ScRbGeCl₆ (space group P312)
functional: r²SCAN
E<sub>form</sub>: -1.90 eV/atom

TaNbPt<sub>3</sub> (space group Cmcm)
functional: AM05
calculated E<sub>g</sub>: 0.00 eV

Ga<sub>7</sub>AlN<sub>5</sub>As<sub>3</sub> (space group P3m1), ε<sub>biax</sub> = -1.5% in the (0001) plane
functional: SevenNet-0 (machine-learned potential)
volume: 15.5 Å³/atom

ScBiS (space group P4/nmm)
functional: PET-OMat-S (machine-learned potential)
volume: 24.0 Å³/atom

BeO (space group Pm-3n), at 15 GPa
functional: Tersoff (force field)
volume: 9.0 Å³/atom
experiment: BeO (P63mc) at ambient pressure: volume 6.90 Å³/atom (diffraction)

L10-ordered IrMn, +1.5% axial strain in the [001] direction
functional: GGA-PBEsol
net spin moment: 0.00 Bohr magnetons per atom

MgLaZn2In (space group I-4m2)
functional: GGA-PBEsol
C33: 100.5 GPa
C44: 46.94 GPa
isotropically averaged Drude plasma energy: 4.323 eV
bare in-plane plasma frequency ω<sub>p</sub>,ab: 4.250 eV
free-carrier plasma energy in the c direction: 4.466 eV
ρ<sub>0λ</sub> averaged over transport directions: 15.05 10⁻¹⁶ Ω m²

CoNiCu<sub>4</sub> (space group P4/mmm)
functional: GGA-PBEsol
E<sub>form</sub>: 0.07 eV/atom

In<sub>2</sub>NP (space group Pmn2<sub>1</sub>)
functional: DFT-LDA
calculated E<sub>g</sub>: 0.00 eV

HfTi5W2Zn4 (space group I4/mmm)
functional: PET-OMat-S (machine-learned potential)
E<sub>form</sub>: -0.16 eV/atom

RbLi₂BiBr₃Cl₃ (space group P1), +0.5% (100) biaxial strain
functional: HSE
calculated direct band gap: 4.563 eV

Sc<sub>2</sub>TiN<sub>3</sub> (space group P-3m1)
functional: PET-OMat-S (machine-learned potential)
E<sub>form</sub>: -1.91 eV/atom

NbNi<sub>5</sub> (space group F-43m), at 4 GPa
functional: DFT-LDA
calculated E<sub>g</sub>: 0.00 eV

Pb<sub>3</sub>Si<sub>4</sub> (space group R-3m), lattice parameters set to Sn<sub>3</sub>Si<sub>4</sub> values
functional: GGA-PBEsol
density of states N(E) averaged over approximately E<sub>F</sub> ± 0.4 eV: 0.142 states/eV per atom

MgZnPbSnS4 (space group P2/m), +1.2% uniaxial strain along [010]
functional: CHGNet 0.3.0 (machine-learned potential)
volume: 21.3 Å³/atom

LaAuZn<sub>2</sub>Ga (space group I-4m2)
functional: r²SCAN
softest optical mode frequency at q = 0 (negative if unstable): 37.38 cm⁻¹